DFT results

rock-salt SSc (Fm-3m, No. 225) by PET-MAD, harmonic (on a structure that the potential relaxed and DFT didn't) → frequency of the softest zone-centre optic mode with a machine-learning interatomic potential (negative when imaginary) 324 1/cm, ML-potential frequency of the top Gamma-point phonon excluding the LO shift 324 1/cm, lowest vibrational wavenumber among modes that double the unit cell (machine-learned force field, negative when imaginary) 116 1/cm, frequency of the most unstable phonon mode with a machine-learned interatomic potential (negative, or 0 if all modes are stable) 0 1/cm, maximum phonon frequency (machine-learning potential) 328 1/cm, average vibrational frequency calculated with a machine-learned force field 221 1/cm
RbZr3C2O2 (P63/mmc), wavelength: 633, thickness: 10 by r2SCAN → yellowness (b*) 22, CIELAB chroma C*<sub>ab</sub> 24, solar-weighted absorptance of a planar surface 60 %, visible light transmittance of a film 10 nm thick 54 %, spectral width of the hyperbolic region 1.02 eV, reflectivity difference ΔR between polarisations at λ = 633 nm 15 points
PaP3 (C2/m) by r2SCAN → calculated density 7.02 g/cm³, decomposition energy ΔE<sub>d</sub> (compound minus competing phases) 136 meV per atom, cohesive energy E<sub>c</sub> 4.87 eV atom⁻¹, N(E<sub>F</sub>) 0.60 per eV per atom
AsCs<sub>2</sub>NaO<sub>4</sub> (P2<sub>1</sub>/m, No. 11) by r2SCAN → volume per atom 19.3 Å³ per atom; vs measured: volume = 19.27 Å³/atom (diffraction)
Y2Se3 (Pnma) by r²SCAN+rVV10 → theoretical Kane energy at the minimum direct band gap 0.00 eV
HfLiS<sub>2</sub> (R-3m, No. 166) by r²SCAN+rVV10 → net spin moment 0.00 Bohr magnetons per atom
BrNbTe<sub>4</sub> (C2/c, No. 15) by r²SCAN+D4 → DOS effective mass of electrons m<sub>de</sub> 1.88 mₑ, smallest splitting between the lowest and next conduction bands near the conduction band minimum 0.81 eV, m*<sub>e</sub> along the lightest axis 0.31 mₑ, m*<sub>e</sub> along the heaviest axis 2.00 mₑ, energy of the next band above the CBM at the same k-point, relative to the CBM 1.25 eV, hole density-of-states effective mass 0.77 mₑ
BaBr<sub>4</sub>InK (Cc, No. 9) by r²SCAN+rVV10 → volume per atom 33.4 Å³ per atom
AlO<sub>8</sub>PSi<sub>2</sub> (P1, No. 1) by r2SCAN → electronic dielectric constant 2.23, frequency of the lowest Γ-point optical mode 59 1/cm, highest zone-centre vibrational frequency including the LO shift 1283 1/cm
Hg<sub>2</sub>Rh (Fm-3m, No. 225) by r2SCAN → formation energy 0.18 eV atom⁻¹; vs measured: Hg2Rh (P4/mmm): formation enthalpy = -0.197 eV/atom (vapour pressure)
BeH2 (I-42d) by r2SCAN → calculated density 0.76 g/cm³, decomposition energy ΔE<sub>d</sub> (compound minus competing phases) -85 meV per atom, cohesive energy E<sub>c</sub> 2.91 eV atom⁻¹; vs measured: BeH2 (amorphous): density = 0.65 g/cm³ (298 K)
chalcopyrite CdSiAs2 (I-42d) by r²SCAN, of the electrons alone, at long wavelengths → n 3.365, n<sub>max</sub> − n<sub>min</sub> 0.019